Calculated properties

At the HSE06 level, Ga4Sb3Se4 [P312] shows a calculated direct gap Eg^dir of 0.75 eV and a calculated Eg (with SOC) of 0.63 eV.

According to HSE06, MgZnBe₂Te₄ [#20] has a calculated direct gap Eg^dir of 2.69 eV.

At the HSE06 level, cubic spinel MgV₂O₄ shows a calculated direct gap Eg^dir of 2.86 eV.

At the r2SCAN+U level, HgMnTeO₆ [#163] shows a calculated direct gap Eg^dir of 2.13 eV.

At the HSE06 level, Cu₂Al₂Se₃S [#5] shows a calculated direct gap Eg^dir of 2.46 eV, a calculated Eg (with SOC) of 2.44 eV, a calculated density of 4.43 g/cm³ and a formation energy ΔEcp relative to the most competing phases of 5 meV atom⁻¹.

According to HSE06, ZnHf(BO₃)₂ [#148] has a calculated direct gap Eg^dir of 6.65 eV and a calculated density of 6.06 g/cm³.

At the HSE06 level, Rb₂MgO₂ [#72] shows a calculated direct gap Eg^dir of 4.52 eV.

At the r2SCAN+rVV10 level, zirconium(IV) selenide (ZrSe₂) [#63] shows a calculated direct gap Eg^dir of 0.36 eV. Measurements on ZrSe2 (P-3m1) find a smallest direct gap of 1.61 eV.

At the HSE06 level, Sr₂TiGeO₆ [#225] shows a calculated direct gap Eg^dir of 4.40 eV and a calculated Eg (with SOC) of 4.38 eV.

At the HSE06 level, CdCO₂I₂ [#14] shows a calculated direct gap Eg^dir of 3.46 eV.

According to HSE06, K₆Cu₃MnTa₂Se₄S₈ [#70] has a calculated direct gap Eg^dir of 0.75 eV and a calculated Eg (with SOC) of 0.68 eV.

According to HSE06, TlSc(AsO4)2 [I-4m2] has a calculated direct gap Eg^dir of 3.77 eV and a calculated Eg (with SOC) of 3.65 eV.